DFT results

formula	symmetry	system	functional	remark	calculated electronic band gap [eV]	experiment
Cd₂OTe	I4̄2d, No. 122	(110) face, 4.1 Å thick film	N12-SX	-	2.88	-
UNI	P4/nmm, No. 129	-	HSE06+D3(BJ)	doubtful	1.09	-
Nb3IrPt2	P4/mmm	(101) surface, 5.5 Å film	HSE06 hybrid DFT	-	0.00	-
HfPtNiIn	-	(110) film, about 9 Å thick, with Cd for the outermost In	DFT (PBEsol)	-	0.00	-
PtTe	P42/mmc	(101) surface, 6.8 Å film	r2SCAN+SOC	-	0.00	bulk PtTe (R-3m): band gap = 0 eV (a metal, no gap)
Sc₅GeS₅	C2/m, No. 12	-	r2SCAN+D3(BJ)-ATM	-	0.00	-
AlRh₈Mg₄Si₃	Pm3̄m, No. 221	-	DFT (PBEsol)	-	0.00	-
PdSe	P63/mmc	-	vdW-DF3-opt1	-	0.00	PdSe (B34, P42/m): band gap = 0.2 eV (polycrystal, thermal gap, n-type)
SnHfSe₄	-	2D slab	DFT (PBEsol)	-	0.00	-
In4SeS3	-	sheet	PBE0@PBE	-	3.16	-
Cu₂LaSrAs₂	P3̄m1, No. 164	(112̄0) face, 6.2 Å thick film	SG4	-	0.00	-
LiCd2GaS4	I-42m	-	B1WC	-	3.01	-
AlAu₄Ti₃	I4/mmm, No. 139	(100) face, 4.4 Å thick film	HSE06 hybrid DFT	-	0.00	-
In₂BP₂As	Cm, No. 8	-	HSE12s	-	0.65	-
In₂Bi₂Te₅S	Pm, No. 6	-	HSE06+D3(BJ)	-	0.47	-
AgAuMn	I4mm, No. 107	(110) face, 11.8 Å thick film	HSEsol	-	0.00	-
AlBAs₂	P4̄m2, No. 115	(100) face, 16.4 Å thick film	HSE06 hybrid DFT	-	0.75	-
NiPdHf	I4mm, No. 107	(100) face, 8.2 Å thick film	v2-sregTM	-	0.00	-
Ti₂HfC	Cmmm, No. 65	(100) face, 9.2 Å thick film	HSE06 hybrid DFT	-	0.00	-
Zr₂Hf₂C₂SO	P2/m, No. 10	-	DFT-LDA	-	0.00	-
SnSi₃CGe₃	Amm2, No. 38	(010) face, 8.2 Å thick film	DFT (PBEsol)	-	0.00	-
AuNaC₂	P4/mmm, No. 123	(110) face, 13.1 Å thick film	HSEsol	-	2.26	-
Pd₃Ta	P2₁/m, No. 11	(100) face, 9.5 Å thick film	HSE06 hybrid DFT	-	0.00	-
AlPdMg₃	Pmmn, No. 59	-	HISS+SOC	-	0.00	-
Nb₂TaTiN₄	P4mm, No. 99	(110) face, 8.6 Å thick film	HSE06 hybrid DFT	-	0.00	-
AlRh₂Ta	I4/mmm, No. 139	-	HSE06 hybrid DFT	-	0.00	-
AgAuPdLa	R3m, No. 160	(112̄0) face, 9.2 Å thick film	r2SCAN meta-GGA	-	0.00	-
IrSb	P63/mmc	(11-20) surface, 10.0 Å film	r2SCAN+SOC	-	0.00	-
TlPdGd	P6̄2m, No. 189	(101̄0) face, 20.0 Å thick film	DFT (PBEsol)	-	0.00	-
LaBrI₂	P2₁/m, No. 11	(001) face, 15.0 Å thick film	HSEsol+SOC	-	3.39	-
HCdOF	Pmn2₁, No. 31	(010) face, 11.0 Å thick film	HSE12s	-	4.29	-
Sr₂NH	P3̄m1, No. 164	-	HSE06 hybrid DFT	-	2.56	-